Computed values

compound  symmetry  system  measured  functional  atomic volume [Å³ per atom]
PdCu4  I4/m  +1.5% uniaxial strain along [001]  unstrained PdCu4 (P42/m): volume 12.44 Å³/atom (diffraction)  HSE  13
orthorhombic ordered WSi0.5Ge0.5  Pmmm, no. 47  -  -  PET-OMAD-S (machine-learned potential)  15